crystal; space group; system; functional; result; expt.
RaCd2Sb2; P-3m1; at 6 GPa; hybrid DFT (HSE06); lowest zone-center optical phonon frequency (negative if imaginary) 46.66 cm^-1; -
RhCo3Al4 intermetallic; P4/mmm, tetragonal; -; DFT (r2SCAN); volume per atom 11.8 Å3/atom; -
ScVB4 (scandium vanadium boride); P6/mmm, hexagonal; -; DFT-PBEsol; "DOS near EF (about ±0.2 eV) 0.196 states/eV per atom; VRH shear modulus G 247.6 GPa; Young's modulus E in the Hill approximation 555.2 GPa; elastic stiffness constant C11 624.2 GPa; elastic stiffness constant C12 69.10 GPa; elastic stiffness constant C13 97.37 GPa"; -
LiAg2Cu2 intermetallic; Cmcm, orthorhombic; -; DFT (r2SCAN); "DOS near EF (about ±0.4 eV) 0.260 states/eV per atom; max. Γ phonon freq. (computed cell) 348.7 cm^-1"; -
ZnPd2Cu; Fm-3m; +0.8% biaxial strain in the (110) plane; hybrid DFT (HSE06); lowest zone-center optical phonon frequency (negative if imaginary) 148.9 cm^-1; -
ordered Mg0.2Hg0.4Zn0.4Se; I-4m2, tetragonal; -; MACE-MPA-0 (machine-learned potential); volume per atom 27.2 Å3/atom; -
Ba3Sc4O9 (barium scandium oxide); R3, rhombohedral; at the lattice parameters of Ba3Lu4O9; optB86b-vdW; calculated Eg 3.28 eV; -
tetradymite-type Bi2Se2Te; -; -; DFT (LDA); volume per atom 29.0 Å3/atom; volume = 29.43 Å³/atom (diffraction)
ordered In0.8Al0.2Sb; I-4m2, tetragonal; -; MACE-MPA-0+D3(BJ) (machine-learned potential); ΔEf -0.05 eV per atom; -
Cu2AgB (copper silver boride); R3m, rhombohedral; at the lattice parameters of Pd2AgB; DFT-PBEsol; "DOS near EF (about ±0.2 eV) 0.345 states/eV per atom; Fermi velocity averaged over the Fermi surface 6.547 10⁵ m/s; free-carrier plasma energy averaged over all directions 6.296 eV; ħω_p,ab 6.365 eV; intraband plasma energy for polarisation parallel to the c axis 6.155 eV; (ρλ)_avg over directions 10.35 10⁻¹⁶ Ω m²"; -
BaSrAgAuO4; P-1, triclinic; -; OFR2; ΔEf -1.56 eV per atom; -
LaGaOSe2; Pbcm, orthorhombic; -; r2SCAN+D3(BJ)-ATM; max. Γ phonon freq. (computed cell) 674.0 cm^-1; -